r2SCAN+U predicts that KVF3 in P63/mmc has a theoretical band gap of 2.76 eV.
the RPA on formation and cohesion (on PBEsol's orbitals) predicts that Be2NbN3 in Cc has a formation energy by the RPA of -0.97 eV per atom.
HSE06 hybrid DFT gives WCs2Se4 in Fd-3m a theoretical band gap of 2.47 eV.
r2SCAN meta-GGA gives YCaNaF6 in P-6 a magnetic moment of 0.00 μB per atom.
HSE06+D3 gives Bi2CaS4 in R-3m a theoretical band gap of 1.78 eV.
HSE06 hybrid DFT predicts that Cs2LiAlF6 in Fm-3m has a theoretical least direct gap of 9.40 eV.
r2SCAN+rVV10 predicts that ordered Cs0.6Na0.4Cl in P-4m2 has a density of 3.24 g/cm³ and a cohesive energy of 3.32 eV/atom.
GGA-PBE gives AlRbPCl7 in R3 a formation energy of -1.36 eV per atom.
HSE06 hybrid DFT gives ordered Ga0.5Al0.5N in P3m1 a theoretical least direct gap of 4.25 eV.
HSE06 hybrid DFT gives LaO(OH) in Pca21 a theoretical band gap of 5.85 eV.
GGA-PBE gives CrSCl in Pmmn a density of 2.80 g/cm³, an energy above competing phases of -3 meV/atom and a cohesive energy of 3.81 eV/atom.
r2SCAN meta-GGA predicts that CrCsO2 in Pnma has a largest atomic moment of 2.34 μB, a magnetisation of 0.47 T, a size of the spin polarisation at Fermi level of 100 % and a lead of parallel spins over the best other order of 9 meV per magnetic atom.
r2SCAN+U predicts that CoLuO3 in P-3m1 has a density of 7.93 g/cm³, an energy above competing phases of 110 meV/atom and a states at Fermi level of 0.05 per eV per atom.
r2SCAN+U predicts that VCrLiO4 in P2/m has a magnetic moment of 0.00 μB per atom.
r2SCAN meta-GGA gives tetragonal MgH2 a volume of 10.0 Å³ per atom. In experiments on it, the volume is 10.27 Å³/atom (diffraction).
r2SCAN meta-GGA gives Fe2ThSi2C in P4/mmm a density of 8.15 g/cm³, an energy above competing phases of 119 meV/atom, a cohesive energy of 5.70 eV/atom and a states at Fermi level of 0.55 per eV per atom.